Calculated properties

At the HSE06+D3(BJ) level, AgGaSTe (R3m, No. 160) shows a computed band gap Eg of 0.84 eV.
As measured, unstrained MgCu2O3 (Pmmn) has a band gap of 1.0 eV. According to DFT (PBEsol), MgCu2O3 (Pmmn, No. 59) (+0.5% uniaxial strain parallel to [100]) has a computed band gap Eg of 0.00 eV.
At the r2SCAN meta-GGA level, Ag3BiSe4 (P-43m, No. 215) shows a computed band gap Eg of 0.00 eV.
According to HSE06 hybrid DFT, ordered Ge0.5Si0.5O2 (Fdd2, No. 43) (+3% uniaxial deformation along [001], cell otherwise fixed) has a computed band gap Eg of 6.18 eV.
At the OFR2 level, CaGeAs2 (I-42d, No. 122) shows a computed band gap Eg of 0.48 eV.
According to HSE06 hybrid DFT, γ-Ba4Ta2O9 (P6_3/m, No. 176) (+2.4% uniaxial deformation along [1-100], cell otherwise fixed) has a computed band gap Eg of 5.56 eV.
At the HSE06 hybrid DFT level, ZrAgSn (P-62m) shows a computed band gap Eg of 0.00 eV.
At the HSE12 level, Zr3TiS8 (P-43m) shows a computed band gap Eg of 1.82 eV.